Simulation summary

| Compound | Space group | Case | Method | Calculated widest gap in the density of states around EF [eV] | Calculated energy gap between occupied and unoccupied states [eV] | measured |
|---|---|---|---|---|---|---|
| MoSeTe | P63mc, no. 186 | - | HSE06@PBE | 1.079 | 1.079 | - |
| Mo3SSe3Te2 | - | freestanding sheet | HSE06@PBE | 2.045 | 2.045 | - |
| Bi4Si3O12 | I-43d | neutral Bi vacancy, 38-atom cell | DFT (PBE) | 3.669 | 0.000 | undoped Bi4Si3O12 (I-43d): optical gap 4.35 eV (single crystal, transmission cut-off wavelength) |
| S4TiZr | P-3m1, no. 164 | point defect Bi(Ti), sublattice concentration 1/4 | r2SCAN+D3(BJ)-ATM | 0.638 | 0.000 | - |